AFQMC on cohesion (with the RPA's size correction) gives Al3BN4 (Cm, monoclinic) an AFQMC cohesive energy of 5.83 eV/atom and a fraction of the cohesive energy due to electron correlation of 35 %. DFT-r2SCAN predicts that SrCa(O2)2 (C2/m) has a calculated direct band gap of 3.64 eV. DFT-r2SCAN predicts that CaV3O8 (Cm, monoclinic) has a cell volume per atom of 12.9 A^3/atom. PBEsol+DMFT at 600 K with a fixed double counting gives η-carbide-type Ti4Ni2O a magnetic-ion contribution to the states at the poorer edge of the DMFT gap (0 if there is no gap or a wide band sets it) of 0.00 %. r²SCAN+DMFT at 600 K with a fixed double counting gives NdCo9Ga4 (I4/mcm, tetragonal) (remark: 4f levels left out; 4f moments left out) a magnetic-ion contribution to the states at the poorer edge of the DMFT gap (0 if there is no gap or a wide band sets it) of 0.00 % and a DMFT lasting moment m averaged over the Co sites of 0.41 μB. DFT-HSE06 gives AgGa2AsSe2 (I-4m2) a calculated direct band gap of 0.92 eV. r²SCAN+DMFT at 600 K with a fixed double counting, paramagnetic gives Gd3Ni7B2 (P6_3/mmc, hexagonal) a DMFT gap in the paramagnetic phase of 0.0 eV, a mass enhancement m*/m from DFT+DMFT of 1.18, a coefficient of the T-linear electronic heat capacity per formula unit in DMFT of 13.5 mJ/(mol K²), a maximum root-mean-square z component of the instantaneous local moment in DMFT of 1.02 μB and a largest long-lived local moment along one axis in paramagnetic DMFT of 0.05 μB. DFT-r2SCAN predicts that CaAg9Al2(101) surface (I4_1/amd, tetragonal) has a surface energy per unit area of 0.96 J/m². DFT-PBEsol predicts that Sc2Co (I4/mcm) has a magnetization M of 0.00 μ_B/atom. DFT-PBEsol gives MAX-phase V2GaC a cell volume per atom of 11.6 A^3/atom. DFT-r2SCAN predicts that SrAlH5 (Pbcm, orthorhombic) has a magnetization M of 0.00 μ_B/atom. DFT-r2SCAN gives Fe5Ir3(111) surface (Cmmm, orthorhombic) a workfunction of 4.52 eV. DFT-r2SCAN predicts that the (100) surface of ScNi3Si2 (C2/m) has a surface energy per unit area of 1.98 J/m². DFT-r2SCAN gives Nb2Co3Ga (P63/mmc) a modulus of elasticity in shear of 81 GPa and an elastic modulus of 213 GPa. DFT-HSE06 predicts that Zr2N2Se (P6_3/mmc, hexagonal) has a calculated band-gap energy of 1.15 eV. r²SCAN+U predicts that Ni2Ge3O8 (P2_1/c, monoclinic) has a magnetization M of 0.00 μ_B/atom. DFT-r2SCAN gives ThMoTe2O9 (C2/c, monoclinic) a magnetization M of 0.00 μ_B/atom. r²SCAN+rVV10 predicts that Li3Au2In3 (R3m) has a density of 8.90 g cm⁻³, a decomposition energy (negative if stable) of 7 meV/atom, an E_coh of 2.99 eV/atom and a density of states at the Fermi level of 0.22 per eV per atom. DFT-HSE06 predicts that Na3BiO4 (P2/c, monoclinic) has a calculated band-gap energy of 2.58 eV. In experiments on it, the band gap is 2.61 eV (monoclinic, powder). DFT-r2SCAN predicts that Fe5B3 (I4/mcm, tetragonal) has a magnetization M of 1.45 μ_B/atom. DFT-r2SCAN predicts that Ru3Si(110) surface (P4/mmm, tetragonal) has a workfunction of 4.93 eV. DD-r²SCANH with spin-orbit coupling gives As2S5 (Fdd2) a DD-r2SCANH minimum direct gap minus fundamental gap of 0.10 eV. r²SCAN+rVV10 gives Mg5Te4Se (P3m1, trigonal) a cell volume per atom of 31.9 A^3/atom. r²SCAN+DMFT at 600 K gives ε-TaN (P-62m, hexagonal) a magnetic-ion contribution to the states at the poorer edge of the DMFT gap (0 if there is no gap or a wide band sets it) of 0.00 %. r²SCAN+U predicts that ZnNi3B4O10 (P1, triclinic) has a magnetization M of 0.00 μ_B/atom. r²SCAN+rVV10 predicts that elpasolite Cs2LiYCl6(331) surface has a surface energy per unit area of 0.34 J/m². diffusion Monte Carlo on cohesion (with LDA's fixed nodes, against r²SCAN+rVV10) predicts that SrICl (Pnma, orthorhombic) has a change in cohesive energy on going from DFT to diffusion QMC of -0.11 eV/atom. DFT-HSE06 predicts that BaTa2O6 (Pbam, orthorhombic) has a ΔH_f of -3.12 eV/atom. DFT-r2SCAN predicts that SnGeO4 (P-42_1m, tetragonal) has a cell volume per atom of 10.7 A^3/atom. r²SCAN+rVV10 gives Sr3P4 (Fdd2, orthorhombic) a magnetization M of 0.00 μ_B/atom. G0W0 with the Bethe-Salpeter equation (from r²SCAN) predicts that hexagonal La2O3 (P-3m1, trigonal) has an energy of the lowest-lying direct excitonic state at the G₀W₀+BSE level of 5.45 eV and a calculated binding energy of the exciton associated with the optical gap of 0.46 eV. DFT-r2SCAN gives Cd2GeSiAs4 (I-4, tetragonal) a bulk modulus of 65 GPa.